Computed values

Formula  Space group  System  experiment  Method  Remark  Theoretical band gap E$_{g}$ [eV]
Cd$_{7}$S$_{2}$Se$_{2}$Te$_{3}$  R3m, no. 160  -  -  HISS+SOC  -  0.83
Ga$_{2}$AlPAs$_{2}$  Cm, no. 8  -  -  PBE0  -  2.75
Mo$_{3}$Se$_{3}$S$_{2}$Te  P1, no. 1  -  -  r2SCAN meta-GGA  -  0.44
magnesium tin nitride (MgSnN$_{2}$)  I-42d, no. 122  -  MgSnN2 (alloy, Fm-3m): band gap 2.3 eV  r2SCANh  -  2.17
Mg$_{4}$SSe$_{3}$  Pm-3m, no. 221  P = 12 GPa  -  DFT (PBEsol)  -  2.11
ilmenite nickel titanium oxide  -  -0.5% axial strain in the [0001] direction  -  B3LYP  not the ground state; doubtful: the step to a band edge, which was taken from another method's bands, may not hold here  4.21
Ba$_{2}$AgAs  Fm-3m, no. 225  with the lattice vectors of Sr$_{2}$AgAs  -  r2SCAN meta-GGA  -  0.39
LaLu3N2Se2F2  Cm  -  -  WC  -  1.49
CoNi$_{8}$  I4/mmm, no. 139  -  -  WC  -  0.00
In5P2AsN2  R3m  -  -  HSE06 hybrid DFT  -  0.00
MnAu$_{2}$Ga  Fm-3m, no. 225  +2.4% axial strain in the [110] direction  -  HSE06 hybrid DFT  -  0.00
Cd$_{3}$Sn  P4/mmm, no. 123  with the lattice vectors of In$_{3}$Sn  -  HSE06 hybrid DFT  -  0.00
VRuCo$_{2}$  P4/mmm, no. 123  -  -  HISS  -  0.00
LaNiCuGa  R3m  -1.5% uniaxial strain along [1-100]  -  HSE03  -  0.00
Ti3NbPdPt  I4/mmm  -  -  PBEsol+DMFT  -  0.00
PtPd$_{3}$  I4/mmm, no. 139  -  -  HISS  -  0.00